Computed values

| crystal | space group | system | experimental value | functional | remark | result |
|---|---|---|---|---|---|---|
| fluorite CdF2 | Fm-3m | -3.6% biaxial strain in the (001) plane, other dimensions held | - | MACE-MPA-0 (machine-learned potential) | - | energy relative to the unstrained cell 24.43 meV/atom; mean in-plane stress, positive in tension -8.581 GPa |
| hexagonal ordered CdS₀.₅Se₀.₅ | P-6m2, no. 187 | under biaxial strain of -1.2% in the (0001) plane | - | HSE06 | - | calculated band gap 0.7 eV |
| tetragonal BiOCl | P4/nmm | +2% uniaxial strain along [001] | - | PBE+D3(BJ) | - | mean transverse strain -0.329 % |
| rock salt zirconium(III) nitride | Fm-3m, no. 225 | - | shear modulus 159 GPa (NaCl type), Young's modulus 510 GPa (fcc), C11 471 GPa (rock salt), C12 88 GPa (295 K, neutron scattering) | GGA-PBEsol | - | density of states within about 0.2 eV of the Fermi level 0.325 states/eV per atom; mean Fermi velocity 10.39 10⁵ m/s; shear modulus (Hill average) 162.5 GPa; Young's modulus (Hill average) 406.1 GPa; elastic constant C11 589.5 GPa; elastic constant C12 110.2 GPa |
| Fe7Ni | P-6m2 | - | - | GGA-PBEsol | - | density 9.379 g/cm³; mean distance to the nearest neighbour 2.380 Å; lattice constant a 2.432 Å; lattice constant c 15.54 Å; mean distance from the Ni site to its 12 nearest neighbours 2.445 Å |
| wurtzite CdTe | P63mc | +1.6% biaxial strain in the (0001) plane, other dimensions held | - | SevenNet-l3i5+D3(BJ) (machine-learned potential) | - | energy relative to the unstrained cell 4.864 meV/atom; mean in-plane stress, positive in tension 1.351 GPa |
| tetragonal Al₅V₂ | P4/mbm, no. 127 | under biaxial strain of +0.5% in the (001) plane | - | GGA-PBEsol | - | calculated band gap 0.0 eV |
| orthorhombic WHfO₅ | Amm2, no. 38 | - | - | SevenNet-0 (machine-learned potential) | without LO-TO splitting | highest zone-center phonon 879 cm⁻¹ |
| AuCu3O8 | Amm2 | - | - | PBE+D3 | - | calculated band gap 0.0 eV |
| cubic TiPtSi | F-43m, no. 216 | - | - | PET-OMat-S (machine-learned potential) | - | volume 17 Å³ per atom |
| trigonal ordered AlTe₀.₂₅Se₀.₅S₀.₂₅ | P3m1, no. 156 | +2.25% [1-100]/[0001] shear strain | - | PBE+D4 | - | energy relative to the unstrained cell 0.389 meV/atom; shear stress 0.227 GPa |
| tetragonal Al₂V | I4/mmm, no. 139 | - | - | GGA-PBE | not the ground state | density of states within about 0.2 eV of the Fermi level 0.939 states/eV per atom; mean Fermi velocity 2.757 10⁵ m/s; spin polarisation near the Fermi level 27.04 %; largest spin moment on one atom 0.511 μB |